First-principles data

1. In2Sb2S3Te3 (P2/m), [100], [010] shear strain component = +2.4%: HSE06+D3(BJ) calculated E_g 0.00 eV
2. Sn5Ga3 (Pmmm): r²SCAN formation energy from the elements 0.22 eV atom⁻¹
3. MoTaO5 (Pmma): GGA-PBEsol (remark: without LO-TO splitting) maximum zone-center phonon frequency (no LO-TO splitting) 823 cm-1
4. C3H12AlN (R3m), (11-20)-plane biaxial strain: +3.6%, cell clamped out of plane: r²SCAN electron effective mass m* 1.59 m₀
5. GaBN2 (P-4m2): RPA@r²SCAN formation energy from the elements -0.61 eV atom⁻¹
6. SnAg2BaSe3Te (P1), (001) biaxial strain, ε = -2%: LDA energy relative to the unstrained structure 3.850 meV/atom, mean in-plane normal stress in the tension-positive convention -1.085 GPa
7. ZnHg2Mg2Te5 (R3m): M11-L D(E) averaged from about 0.2 eV below to about 0.2 eV above E_F 0.277 states/eV per atom
8. VTe2 (vanadium ditelluride) (P-6m2): PBEsol+SOC D(E) averaged from about 0.2 eV below to about 0.2 eV above E_F 0.374 states/eV per atom, largest on-site spin moment 0.956 μB, maximum absolute m_orb over all atomic sites 0.002 μB
9. PdCrMo2N (P4/mmm): TPSS D(E) averaged from about 0.2 eV below to about 0.2 eV above E_F 0.852 states/eV per atom, spin polarisation near the Fermi level 8.05 %, largest on-site spin moment 1.635 μB
10. Ag2BrI (P4/mmm): PBEsol+D3 calculated E_g 0.20 eV
11. PtNiPdSi2 (Pmc21), (100) biaxial strain, ε = +1.2%: SevenNet-0 (machine-learned potential) (remark: doubtful: it relaxed to a cell whose proportions differ from the given one's by over 8%) energy relative to the unstrained structure 2.580 meV/atom, mean in-plane normal stress in the tension-positive convention 2.662 GPa
12. TiZrRb4P4 (I222): HSE atomic volume 33.4 Å³ per atom
13. O (oxygen) (P42/mnm): r²SCAN+D3(BJ) net magnetization 1.00 Bohr magnetons per atom
14. Al5CoRu5Nb (I-4m2): r²SCAN+rVV10 atomic volume 13.3 Å³ per atom
15. Pb2B2SiO7 (P-421m): HSE06+BSE exciton binding energy (lowest direct state) 0.600 eV, BSE refractive index at 589 nm 2.250
16. Rh4Co (I4/m): optB88-vdW D(E) averaged from about 0.2 eV below to about 0.2 eV above E_F 1.426 states/eV per atom, spin polarisation near the Fermi level -2.30 %, largest on-site spin moment 1.509 μB
17. Al2SeS, ultrathin sheet: HSE06@PBE (remark: doubtful) ionization potential 6.41 eV
18. ZnCuPdLa (R3m): WC (remark: doubtful: it includes the strain energy of another functional's geometry) formation energy from the elements -0.46 eV atom⁻¹
19. Sn4C2TeSe (P-6m2), pressure: 6 GPa: HSE atomic volume 18.8 Å³ per atom
20. CuGaTe2 (copper gallium telluride) (I4/mcm): GGA-PBEsol formation energy from the elements 0.15 eV atom⁻¹; vs expt.: CuGaTe2 (I-42d): formation enthalpy = -168.2 kJ/mol
21. CoCr3 (Pm-3n), uniaxially strained by -0.8% along [001]: r²SCAN (remark: doubtful) orbital magnetic moment of the most magnetic element 0.062 μB, energy relative to the unstrained structure 1.059 meV/atom, σ (uniaxial, tension positive) -3.715 GPa
22. CuNb2 (P63/mmc), pressure: 10 GPa: LDA atomic volume 14.7 Å³ per atom
23. C9H8BrNO2 (P-1), pressure: 8 GPa: r²SCAN+D4 calculated direct band gap 1.462 eV
24. SnLa2Br2 (P-3m1): MVS hole effective mass m_h* harmonically averaged over directions 0.724 m₀
25. AgGaS2 (silver thiogallate) (R-3m): r²SCAN electron effective mass m* 0.33 m₀
26. SiP2O7 (silicon pyrophosphate) (P63/m), (0001)-plane biaxial strain: +2%, cell clamped out of plane: MACE-MPA-0 (machine-learned potential) energy relative to the unstrained structure 5.025 meV/atom, mean in-plane normal stress in the tension-positive convention 3.352 GPa
27. C2F6Se (P21/m), pressure: 3 GPa: B3LYP calculated E_g 4.60 eV
28. VCu2NaS4 (P-42m), uniaxially strained by +1.2% along [110]: SevenNet-l3i5 (machine-learned potential) energy relative to the unstrained structure 0.401 meV/atom, σ (uniaxial, tension positive) 0.435 GPa
29. Ge4Sn4S2Te5Se (P2/m), (001) biaxial strain, ε = +1.5%: SOGGA energy relative to the unstrained structure 2.717 meV/atom, mean in-plane normal stress in the tension-positive convention 1.188 GPa
30. Cu8CaBaP4 (C2/m), (100)-plane biaxial strain: +1.5%, cell clamped out of plane: GGA-PBEsol D(E) averaged from about 0.4 eV below to about 0.4 eV above E_F 0.351 states/eV per atom, energy relative to the unstrained structure 3.584 meV/atom, mean in-plane normal stress in the tension-positive convention 2.537 GPa
31. SnHgCu2S4 (I-42m), pressure: 8 GPa: r²SCAN calculated direct band gap 0.176 eV; vs expt.: SnHgCu2S4 (I-42m) at ambient pressure: band gap = 0.83 eV (powder, UV/Vis/NIR diffuse reflectance)
32. LiO2Br (P42/ncm), (001) biaxial strain, ε = -2.4%: HSE06+D3 atomic volume 14.2 Å³ per atom